Calculated properties

According to PET-OMat-S (machine-learned potential), AlKSeTe in P2_1, no. 4 has a S-wave velocity of the polycrystalline material of 1.771 km/s and an elastic Debye temperature θ_D of 182.7 K.
At the PBEsol level, Li2YScS4 in P2/m shows a S-wave velocity of the polycrystalline material of 3.446 km/s and an elastic Debye temperature θ_D of 429.8 K.
At the PET-MAD-S 1.6 (machine-learned potential) level, MgZrRuRh in P-42m shows a S-wave velocity of the polycrystalline material of 3.034 km/s and an elastic Debye temperature θ_D of 399.1 K.
At the HSE06 level, AlB2-type CrB2 shows a S-wave velocity of the polycrystalline material of 6.435 km/s and an elastic Debye temperature θ_D of 1054 K. When it is measured, the Debye temperature is 570 K (calorimetric, low temperature, acoustic modes only convention, low-temperature heat capacity).
At the r²SCAN level, In2Co2Ir2ZrHf in P-4m2, no. 115 shows a S-wave velocity of the polycrystalline material of 2.447 km/s and an elastic Debye temperature θ_D of 320.6 K.
According to PET-MAD-S 1.6 (machine-learned potential), Pb2CaTe3 in C2/m, no. 12 has a S-wave velocity of the polycrystalline material of 1.790 km/s and an elastic Debye temperature θ_D of 182.6 K.
According to HSE06, Al2Rh4FeMg in P4/mmm, no. 123 has a S-wave velocity of the polycrystalline material of 3.675 km/s and an elastic Debye temperature θ_D of 510.8 K.
According to r²SCAN, PtRu3 in Imm2, no. 44 has a S-wave velocity of the polycrystalline material of 3.151 km/s and an elastic Debye temperature θ_D of 435.7 K.
According to EAM (force field), Cu6Co3TiZr2 in Cmmm, no. 65 (remark: doubtful: it relaxed to a cell whose proportions differ from the given one's by over 8%) has a S-wave velocity of the polycrystalline material of 1.704 km/s and an elastic Debye temperature θ_D of 242.8 K.
At the PBEsol level, NiPt2CoW2 in P4mm, no. 99 shows a S-wave velocity of the polycrystalline material of 2.790 km/s and an elastic Debye temperature θ_D of 387.7 K.
At the SevenNet-l3i5 (machine-learned potential) level, FeMnSr3O7 in Cmcm, no. 63 (remark: not the ground state) shows a S-wave velocity of the polycrystalline material of 3.170 km/s and an elastic Debye temperature θ_D of 448.7 K.
According to PBEsol, Mn8CrVHf6 in I4/mmm, no. 139 (in the Ti6VCrMn8 lattice) has a S-wave velocity of the polycrystalline material of 2.807 km/s and an elastic Debye temperature θ_D of 407.7 K.
According to PBEsol, Ni5Au3 in I-4m2, no. 119 has a S-wave velocity of the polycrystalline material of 2.083 km/s and an elastic Debye temperature θ_D of 297.6 K.
According to r²SCAN, AuCdF5 in P-1, no. 2 (in the CaAuF5 lattice) has a S-wave velocity of the polycrystalline material of 1.500 km/s and an elastic Debye temperature θ_D of 193.0 K.
At the PBEsol level, MnNa2S2 in Ibam, no. 72 (remark: not the ground state) shows a S-wave velocity of the polycrystalline material of 2.302 km/s and an elastic Debye temperature θ_D of 276.6 K.
At the r²SCAN level, Cd2HgSSe2 in Cm, no. 8 shows a S-wave velocity of the polycrystalline material of 1.577 km/s and an elastic Debye temperature θ_D of 174.7 K.
According to vdW-DF2, RuAl2 in Pnma has a S-wave velocity of the polycrystalline material of 3.379 km/s and an elastic Debye temperature θ_D of 457.6 K. As measured, RuAl2 (orthorhombic TiSi2 type, Fddd) has a Debye temperature of 520 K (ceramic, from elastic constants, ultrasonic pulse echo).
According to PET-OMat-S (machine-learned potential), Ag2Cu2Rh3 in Amm2, no. 38 has a S-wave velocity of the polycrystalline material of 2.368 km/s and an elastic Debye temperature θ_D of 323.4 K.
According to MACE-MPA-0 (machine-learned potential), Al3Ru4Ti in Cmmm, no. 65 has a S-wave velocity of the polycrystalline material of 3.788 km/s and an elastic Debye temperature θ_D of 521.0 K.
According to PBEsol, FrRbK2Cl4 in P2/m has a S-wave velocity of the polycrystalline material of 1.616 km/s and an elastic Debye temperature θ_D of 164.4 K.
At the r²SCAN level, BiBa2AsO6 in Fm-3m, no. 225 shows a S-wave velocity of the polycrystalline material of 3.086 km/s and an elastic Debye temperature θ_D of 420.1 K.
According to GFN1-xTB (tight binding), AlB3N4 in Cm, no. 8 (remark: doubtful: it relaxed to a cell whose proportions differ from the given one's by over 8%) has a S-wave velocity of the polycrystalline material of 4.895 km/s and an elastic Debye temperature θ_D of 770.8 K.
According to MACE-MPA-0 (machine-learned potential), Y2SbTe in Imma, no. 74 has a S-wave velocity of the polycrystalline material of 2.267 km/s and an elastic Debye temperature θ_D of 242.7 K.
According to HISS, GaB2NP2 in P3m1, no. 156 has a S-wave velocity of the polycrystalline material of 6.197 km/s and an elastic Debye temperature θ_D of 898.8 K.
At the r²SCAN level, MnRu4Ge3 in I4/mmm shows a S-wave velocity of the polycrystalline material of 2.595 km/s and an elastic Debye temperature θ_D of 365.4 K.
According to PBEsol, RuAsSe in P2_1, no. 4 has a S-wave velocity of the polycrystalline material of 3.461 km/s and an elastic Debye temperature θ_D of 441.3 K.
At the r²SCAN level, GaBN2 in R3m, no. 160 shows a S-wave velocity of the polycrystalline material of 4.824 km/s and an elastic Debye temperature θ_D of 781.2 K.
According to PBEsol, Rh3Mn2Ge in P-3m1, no. 164 (at 6 GPa) has a S-wave velocity of the polycrystalline material of 3.175 km/s and an elastic Debye temperature θ_D of 448.6 K.
At the PBEsol level, Mg6STe5 in P3m1, no. 156 shows a S-wave velocity of the polycrystalline material of 1.801 km/s and an elastic Debye temperature θ_D of 191.3 K.
According to PET-MAD-S 1.6 (machine-learned potential), Au2Cs3I in C2/m, no. 12 (C2/m atomic arrangement) has a S-wave velocity of the polycrystalline material of 1.002 km/s and an elastic Debye temperature θ_D of 89.73 K.
According to r²SCAN, MnS in I-4m2 has a S-wave velocity of the polycrystalline material of 2.368 km/s and an elastic Debye temperature θ_D of 286.2 K. Experimentally, MnS (NaCl type, Fm-3m) has a Debye temperature of 420 K (from elastic constants).
According to PBEsol, CaB4O7 in Cmcm, no. 63 has a S-wave velocity of the polycrystalline material of 5.863 km/s and an elastic Debye temperature θ_D of 959.3 K.